Experimentally, Zn4B6O13 (I-43m) has a volume of 9.08 Å³/atom (200 K, diffraction). r²SCAN gives Zn$_4$B$_6$O$_{13}$ in I$\bar{4}$3m, #217 a mean atomic volume of 9 Å3/atom.

VASP (HSE06) predicts that ⅔ CN + ⅓ CF3 on Si(111) at −2% strain has an ionization energy of 8.61 eV and an electron affinity (EA) of 7.66 eV.

r2SCAN+rVV10 predicts that AuThTe in P4/nmm, #129 has a magnetic moment of 0.0 μ_B/atom.

r²SCAN gives Si: silicon with 3 O and 1 Si added, structure 7e62c0 an energy relative to the initial configuration of -1.02 eV.

r²SCAN gives the (010) surface of ScOF in Pca2$_1$, #29 an ionization potential (IP) of 7.5 eV.

r2SCAN+rVV10 gives SrSbS$_3$ in Cc, #9 a magnetic moment of 0.0 μ_B/atom.

diffusion Monte Carlo on cohesion (with LDA's fixed nodes, against r2SCAN+rVV10) predicts that zinc blende BeSe has a diffusion Monte Carlo correction to the cohesive energy of -0.29 eV/atom.

Our DFT code (r2SCAN) gives the 4H polytype of SiC containing 10^18.35 Al dopant atoms/cm³ after growth at 1200 °C with anion share 1 a log₁₀ of the free-hole density n$_h$ in cm⁻³ of 17.71, an acceptor ionization energy E$_A$ of 0.160 eV and a chemical-potential supersaturation of -0.560 eV.

VASP (PBEsol with hybrid band edges) predicts that 10^18.72 cm⁻³ Be-doped BAs from growth at 900 °C and anion share 0.33 (remark: in holes, at the solubility limit) has a log10 of the doping limit per cubic centimeter of 19.22.

r²SCAN gives hexagonal lithium iridium selenide (LiIrSe2) in #194 a heat of formation of -0.7 eV/atom.

r²SCAN gives Sr$_2$Zn$_2$O$_2$SeS in P3m1, #156 a heat of formation of -2.0 eV/atom.

HSE predicts that BaPbSi2O6 in P21 has a calculated minimum direct band gap of 4.88 eV.